DFT results

crystal  space group  system  theory  remark  result  experiment
monoclinic Ba2Ag2IBr5  Cm  -  PBEsol  -  bulk modulus K 23 GPa  -
1T-hafnium diselenide  P-3m1  ε_[11-20] = -1.5%, uniaxial  mTASK  -  computed bandgap energy 1.21 eV  unstrained HfSe2 (P-3m1): band gap = 1.1 eV
tetragonal ScCo2BSi  I4mm  -  r2SCAN  -  formation enthalpy -0.64 eV atom⁻¹  -
trigonal Cd3Hg2Zn3S8  P3m1  -  Stillinger-Weber (force field)  -  c44 29.33 GPa; VRH Poisson's ratio 0.307; longitudinal sound velocity v_l (polycrystalline) 4.791 km/s; S-wave velocity of the polycrystalline material 2.529 km/s; Debye temperature from elastic constants 296.6 K  -
tetragonal Li2MgGeTe4  I-4  -  PBEsol  -  total (electronic + ionic) dielectric constant 9.4  -
orthorhombic CaGa2SiP2N2  Fmm2  -  SevenNet-0 (machine-learned potential)  -  G_H 26.95 GPa; E_VRH 72.38 GPa; highest Γ-point phonon frequency of the simulation cell 706.9 cm-1; VRH Poisson's ratio 0.343; longitudinal sound velocity v_l (polycrystalline) 5.535 km/s; S-wave velocity of the polycrystalline material 2.706 km/s  -
cubic Sr5Mg3Ge4  P-43m  -  B3LYP  -  computed bandgap energy 1.43 eV  -
tetragonal HfAg5  P4/mmm  ε_biax = -1% in the (001) plane  HSEsol  -  mean atomic volume 17.5 Å³/atom  -
trigonal GeAlSbSe  P3m1  -  rev-vdW-DF2  -  harmonic mean of the directional hole effective masses 0.278 mₑ; G_H 15.85 GPa; E_VRH 39.61 GPa; c11 86.14 GPa; c12 20.33 GPa  -
rhombohedral BaCuZnSn  R3m  -  PBEsol  -  bulk modulus K 47 GPa  -
tetragonal CdZn2STe2  I-4m2  ε = +3% along [001], all other strain components zero  Stillinger-Weber (force field)  without LO-TO splitting  ω_max(Γ) 397 cm-1  -
orthorhombic silica  Ibam  ε = -3.6% along [100], all other strain components zero  HSE06+BSE  -  binding energy of the first direct exciton 1.099 eV; n(589 nm) with excitonic effects 1.610  unstrained SiO2 (quartz, P3121): refractive index = 1.54 (rounded); unstrained SiO2 (α-quartz, P3121): exciton binding energy = 0.6 eV (single crystal, approximate, absorption edge minus first exciton peak)
Pb3SnO6  R-3  -  HSE06  -  length of lattice vector a 5.904 angstrom; c 14.19 angstrom; calculated density 9.722 g cm⁻³; average nearest-neighbor distance ⟨d_NN⟩ 2.176 angstrom; minimum distance from Pb to its nearest neighbors 2.167 angstrom; maximum first-shell bond length around lead 2.621 angstrom  -
trigonal Ru3AlNi2  P3m1  -  AM05  -  DOS near E_F (about ±0.2 eV) 0.828 states/eV per atom  -
rhombohedral Rb3K2AgBi2  R-3m  -  revPBE0  -  mean atomic volume 43.8 Å³/atom  -
monoclinic Au2Ge2BiSb  Pm  ε_[001] = -1%, uniaxial  PBEsol  -  minimum optical phonon frequency ω_min at the Γ point (imaginary modes negative) 37.80 cm-1  -
orthorhombic Pd3Ag  Pmm2  -  PBEsol  -  EPC constant λ 0.317; electron mean free path at 300 K 6.673 nm  -
monoclinic CoNi3Fe2  P2/m  -  SevenNet-l3i5 (machine-learned potential)  -  formation enthalpy -0.07 eV atom⁻¹  -
PdIn2  Fm-3m  -  r2SCAN  without LO-TO splitting  ω_max(Γ) 150 cm-1  -
rock-salt InAs  Fm-3m  -4.5% uniaxial strain along [110]  optB88-vdW  doubtful  E_strain 10.08 meV atom⁻¹  -
Ga5N2As3  R3m  -  r2SCAN  -  mean atomic volume 17.9 Å³/atom  -
orthorhombic Cd4SSe2Te  Pmm2  -  HISS  -  electron effective mass m* 0.13 mₑ  -
Ti2ZnGa  P4/mmm  -  HSEsol  without LO-TO splitting  ω_max(Γ) 337 cm-1  -
rhombohedral Zn3GaAlO6  R3m  -  BEEF-vdW  -  mean atomic volume 11.4 Å³/atom  -
chalcopyrite zinc silicon phosphide  I-42d  ε_[110] = -3%, uniaxial  vdW-DF2  -  mean atomic volume 20.1 Å³/atom  -
rhombohedral ZnSi  R-3m  -  PBEsol  -  mean atomic volume 14.4 Å³/atom  -
Mg3GaN  Pm-3m  -  SevenNet-l3i5 (machine-learned potential)  -  bulk modulus K 89 GPa  -
rhombohedral CdMn2TiO6  R3  -  r2SCAN  -  electron effective mass m* 3.55 mₑ  -
tetragonal MgCdTe2  P-4m2  -  PBEsol  without LO-TO splitting  ω_max(Γ) 256 cm-1  -
rhombohedral YCd2NbO6  R3  -  r2SCAN  -  formation enthalpy -2.51 eV atom⁻¹  -
trigonal Ba3OSe2  P-3m1  -  r2SCAN  -  harmonic mean of the directional hole effective masses 0.610 mₑ  -
cubic HfIn3N4  Pm-3m  ε_biax = -0.8% in the (110) plane  MACE-MPA-0 (machine-learned potential)  -  mean atomic volume 12.8 Å³/atom  -